[PBEsol] trigonal Sb2PCl in P3m1, at 1.5 GPa: V/N = 24 A^3/atom
[rVV10] MoReSe4 in P-6m2: unit-cell parameter a = 3.379 angstrom, cell length c = 12.91 angstrom, density = 7.781 g/cm³, average nearest-neighbor distance ⟨d_NN⟩ = 2.564 angstrom
[PBE] tetragonal Ba2SbVO6 in P4/mmm, spins alternating (110) planes: V/N = 14 A^3/atom
[r²SCAN] tetragonal W4Mo3 in I4mm: DOS near E_F (about ±0.2 eV) = 0.697 states/eV per atom
[r²SCAN] tetragonal Li2MnF6 in P4_2/mnm (remark: doubtful: it includes the strain energy of another functional's geometry): heat of formation = -3.0 eV per atom
[PBE+D4] gamma-CuCl, +2% uniaxial strain along [001]: V/N = 19 A^3/atom; vs experimental value: unstrained CuCl (F-43m): volume = 19.90 Å³/atom (diffraction)
[PBE] zinc blende GaAs in F-43m: computed smallest valence-to-conduction band gap at the same k-point = 0.493 eV; vs experimental value: band gap = 1.42 eV (zincblende, 300 K, spectroscopic ellipsometry)
[PBE] greenockite (CdS), -2.4% biaxial strain in the (0001) plane: unit-cell parameter a = 4.100 angstrom, cell length c = 6.980 angstrom, density = 4.723 g/cm³, average nearest-neighbor distance ⟨d_NN⟩ = 2.544 angstrom, d_min(S–first shell) = 2.544 angstrom, maximum first-shell bond length around sulfur = 2.558 angstrom; vs experimental value: unstrained CdS (greenockite, hexagonal, P63mc): density = 4.82 g/cm³; unstrained CdS (wurtzite, P63mc): a = 4.135, c = 6.749 Å (from (10-10) surface unit mesh, LEED intensity analysis)
[PBE+D3] cubic RbAlO2 in Fd-3m: computed bandgap = 3.4 eV
[PET-OMat-S (machine-learned potential)] GaS, sheet, -0.8% uniaxial strain in its plane, at right angles to a shortest lattice vector: E(ε) − E(0) = 0.421 meV atom⁻¹, 2D uniaxial stress σ (positive in tension) = -0.602 N/m
[PBEsol] rhombohedral LaLuAl2O6 in R32: lowest zone-centre optic mode frequency (negative when imaginary) = -124.4 1/cm, average ε_∞ = 4.369, zero-frequency electronic refractive index (directional average) = 2.090, optical anisotropy Δn (n_e − n_o) = -0.043
[r²SCAN] wurtzite ZnS, -2.4% biaxial strain in the (0001) plane: computed smallest valence-to-conduction band gap at the same k-point = 2.591 eV; vs experimental value: unstrained ZnS (2H, P63mc): band gap = 3.91 eV (2 K, gap at Gamma)